DFT results

## NiNb$_{3}$S$_{6}$ in P6$_{3}$22, No. 182, (0001) face, terminated by half a plane of Ni over 3 S
r2SCAN results
work function φ: 4.95 eV

## Pt$_{2}$B in P6$_{3}$/mmc, No. 194, (0001) face, terminated by Pt over B
r2SCAN results
work function φ: 5.33 eV

## Ca2InGaN2 in P4mm, (001) surface, ending in Ga over N
r2SCAN results
work function φ: 5.29 eV

## MgZr$_{2}$ in R-3m, No. 166, (01-12) face, terminated by half a plane of Mg over Zr
r2SCAN results
work function φ: 3.82 eV

## NdNiC$_{2}$ in Amm2, No. 38, (100) face, terminated by Nd over NiC$_{2}$
r2SCAN results
work function φ: 3.45 eV

## tetragonal perovskite SrRuO$_{3}$ in I4/mcm, No. 140, (101) face, terminated by half a plane of Ru over O
r2SCAN results
work function φ: 3.93 eV
measured: SrRuO3 (perovskite, Pnma): work function = 5.2 eV

## Ge$_{2}$SbS$_{3}$ in P2$_{1}$/m, No. 11, (100) face, terminated by S over Sb
r2SCAN+rVV10 results
work function φ: 4.83 eV

## Ti$_{7}$NbN$_{8}$ in Fm-3m, No. 225, (100) face, terminated by Ti$_{4}$N$_{4}$ over Ti$_{3}$NbN$_{4}$
r2SCAN results
work function φ: 2.85 eV

## Nb in Im-3m, No. 229, (211) face, terminated by half a plane of Nb over Nb
r2SCAN results
work function φ: 4.11 eV
measured: work function = 4.45 eV ((211) face)

## CeMgPt in P-62m, No. 189, (10-11) face, terminated by Ce over Mg
r2SCAN results
work function φ: 2.72 eV

## L12 Pd3Sn in Pm-3m, (110) surface, ending in half a plane of Pd over PdSn
r2SCAN results
work function φ: 4.40 eV

## Ag$_{3}$FeF$_{8}$ in P1, No. 1, (100) face, terminated by Ag over F
r2SCAN results
work function φ: 7.02 eV

## ZrTa$_{2}$C in Cmmm, No. 65, (110) face, terminated by half a plane of Zr over Ta
r2SCAN results
work function φ: 3.63 eV

## Cr$_{2}$B$_{3}$ in Cmcm, No. 63, (010) face, terminated by Cr over B
r2SCAN results
work function φ: 4.19 eV

## Sc$_{3}$RuC$_{4}$ in C2/m, No. 12, (20-1) face, terminated by half a plane of Sc over 2 C, Sc and Ru
r2SCAN results
work function φ: 3.70 eV

## Sc$_{2}$Mg$_{2}$Ag$_{2}$AuZn in P-4m2, No. 115, (101) face, terminated by half a plane of Ag over 2 Sc
r2SCAN results
work function φ: 3.38 eV

## Y$_{5}$Mg$_{24}$ in I-43m, No. 217, (100) face, terminated by 2 Mg over 4 Mg
r2SCAN results
work function φ: 3.38 eV

## CaSnP in P4/nmm, (100) surface, ending in half a plane of CaSnP over CaSnP
r2SCAN+rVV10 results
work function φ: 3.78 eV

## Y7Ru2Te2 in Imm2, (010) surface, ending in half a plane of YTe2 over Y
r2SCAN results
work function φ: 3.62 eV

## CaCu5-type YFe$_{5}$ in P6/mmm, No. 191, (10-11) face, terminated by half a plane of Fe over Fe and Fe
r2SCAN results
work function φ: 3.79 eV

## Ba5Al5Si in P-6m2, (0001) surface, ending in half a plane of Ba over BaSi
r2SCAN results
work function φ: 2.07 eV

## Np$_{2}$Co$_{2}$In in P4/mbm, No. 127, (100) face, terminated by Np over Co
r2SCAN results
work function φ: 2.90 eV

## B4C in P1, (001) surface, ending in B3C over 2 B, 2 B, C, C and B
r2SCAN results
work function φ: 5.77 eV

## Y2Al3Si2 in C2/m, (001) surface, ending in half a plane of Al over Al and Y
r2SCAN results
work function φ: 4.41 eV

## Y6Ru2In in Immm, (101) surface, ending in In over Ru
r2SCAN results
work function φ: 3.94 eV

## YIrSi in Pnma, (100) surface, ending in half a plane of Y over Ir
r2SCAN results
work function φ: 2.43 eV

## ZnBeGe$_{2}$N$_{4}$ in I-4, No. 82, (101) face, terminated by half a plane of Zn over N
r2SCAN results
work function φ: 5.37 eV

## Mg$_{5}$Al$_{7}$O$_{16}$ in P2/m, No. 10, (100) face, terminated by half a plane of O over Mg$_{2}$Al$_{2}$O$_{4}$, 2 O, 2 Al, 2 O, Mg$_{2}$Al$_{2}$O$_{4}$, 2 O and MgAl
r2SCAN results
work function φ: 6.37 eV

## Nd$_{2}$Te$_{5}$ in Cmcm, No. 63, (010) face, terminated by 2 Te over Nd and Te
r2SCAN+rVV10 results
work function φ: 5.08 eV

## Sc$_{6}$Al$_{2}$O in Fm-3m, No. 225, (100) face, terminated by Sc$_{4}$O over Sc$_{2}$Al$_{2}$
r2SCAN results
work function φ: 3.51 eV

## rock-salt YAs, (111) face, terminated by half a plane of Y over As
r2SCAN results
work function φ: 1.90 eV

## ZrRhSn in P-62c, No. 190, (11-22) face, terminated by half a plane of Rh over ZrRh
r2SCAN results
work function φ: 3.97 eV